Simulation summary

We ran r²SCAN on Mg2CdZnS4 (magnesium cadmium zinc sulfide) [R3m, no. 160] and found that its volume per atom is 18 Å³ per atom.
We ran SG4 on the Mg-Ti-Ag-In compound MgTiAgIn [P4mm, no. 99] and found that its ab-plane ρ × λ is 14.12 10⁻¹⁶ Ω m² and its product of resistivity and electron mean free path along the c direction is 13.01 10⁻¹⁶ Ω m².
We ran MS-B86bl on the Ag-Pd-Zn compound AgPdZn2 [P4/mmm, no. 123] and found that its average DOS within approximately ±0.2 eV of the Fermi level is 0.329 states/eV per atom.
When MgLa2Zn3Al4 [P-4m2] is calculated with r2SCAN+SOC, the volume per atom is 21 Å³ per atom.
We ran r²SCAN on Zn5S2Se2Te [R3m, no. 160] ((10-10)-plane biaxial strain: +3%) and found that its volume per atom is 23 Å³ per atom.
When the Ti-Pt-Al compound Ti2PtAl3 [Cmmm, no. 65] is calculated with EAM (force field) (remark: doubtful: it relaxed to a cell whose proportions differ from the given one's by over 8%), the Voigt–Reuss–Hill shear modulus is 29.80 GPa, the E_Hill is 81.88 GPa, the ν_H is 0.374, the polycrystalline longitudinal elastic wave velocity v_l is 4.867 km/s, the polycrystalline transverse sound velocity is 2.185 km/s and the Debye temperature from elastic wave velocities is 288.3 K.
When the Ca-Ag-Cu compound Ca3Ag2Cu [Cmmm, no. 65] is calculated with PBEsol, the min. optical phonon freq. at Γ (imag. as negative) is 31.45 cm^-1, the λ is 0.371 and the electronic MFP λ_e (T = 300 K) is 8.352 nm.
When Sc5Co4Pt [P4/mmm] is calculated with r2SCAN+rVV10, the net spin moment is 0.1 Bohr magnetons per atom.
Measurements on CuCd2InSe4 (alloy, F-43m) find a band gap of 1.05 eV. We ran HISS on CuCd2InSe4 (copper cadmium indium selenide) [Cm, no. 8] and found that its calculated minimum vertical band gap is 1.189 eV.
We ran optB88-vdW on the Cu-Au-Sn compound CuAuSn [I4/mmm, no. 139] (+4.5% strain along the [110] axis, no transverse cell relaxation) and found that its average DOS within approximately ±0.2 eV of the Fermi level is 0.345 states/eV per atom, its strain energy is 11.12 meV per atom and its σ (uniaxial, tension positive) is 3.731 GPa.
We ran HSE06 on CuTaGe (copper tantalum germanide) [I4/mmm, no. 139] and found that its calculated band gap is 0.0 eV.
When Cu3ScIn2O6 [C2/m] is calculated with r²SCAN, the crystal density is 5.757 g/cc, the ⟨d_NN⟩ is 1.917 angstrom, the lattice parameter a is 5.694 angstrom, the b-axis lattice constant is 9.863 angstrom, the c-axis lattice parameter is 6.068 angstrom and the lattice parameter β (conventional cell) is 108.2 °.
We ran r2SCAN+rVV10+SOC on CaZnBr2 [R-3m] and found that its ΔH_f is -1.5 eV/atom.
When Ca3AlN3 (calcium aluminum nitride) [P4/mmm, no. 123] (ε_[001] = +1%, uniaxial) is calculated with r²SCAN, the average lateral strain is -0.275 %.
We ran HSE03 on CaPr2S3 (calcium praseodymium sulfide) [P-3m1, no. 164] (at the lattice parameters of CaLu2S3) and found that its net spin moment is 0.7 Bohr magnetons per atom.
We ran AM05 on the Mg-Ni-Pt-Pd compound Mg6NiPtPd4 [I4/mmm, no. 139] (ε_[001] = -1.6%, uniaxial) and found that its average DOS within approximately ±0.4 eV of the Fermi level is 0.330 states/eV per atom.
We ran r²SCAN on Tl3NbO4 [Imm2] and found that its effective mass of electrons is 0.71 m_e.
When InAl3N3As [P3m1, no. 156] is calculated with PBEsol, the ΔH_f is -0.6 eV/atom.
We ran PBEsol on ordered AlP0.5As0.5 [R3m, no. 160] and found that its effective mass of electrons is 0.31 m_e.
We ran WC+SOC on the Ti-Zn-Ga compound Ti3Zn2Ga [P4/mmm, no. 123] and found that its average DOS within approximately ±0.2 eV of the Fermi level is 0.968 states/eV per atom.
When Cd2MnS3 [P63mc] (+3% biaxial strain in the (11-20) plane) is calculated with HSE06 (remark: not the ground state), the out-of-plane strain ε_⊥ for the (11-20) orientation is -2.964 %.
We ran LDA on TaB3 (tantalum boride) [C2/m, no. 12] and found that its calculated band gap is 0.0 eV.
When Zr3MoS4Se2Te2 [P1, no. 1] is calculated with r2SCAN+D3(BJ), the average DOS within approximately ±0.4 eV of the Fermi level is 0.305 states/eV per atom, the electron spin polarization in an energy window around E_F is 30.53 %, the highest spin magnetic moment among all atomic sites is 1.222 μ_B and the enthalpy of mixing ΔH_mix from the Cm end members Mo2S2SeTe and Zr2S2SeTe is 53.58 meV per atom.
We ran r2SCAN-L on BaSrW2O8 [I-4] and found that its calculated minimum vertical band gap is 4.554 eV.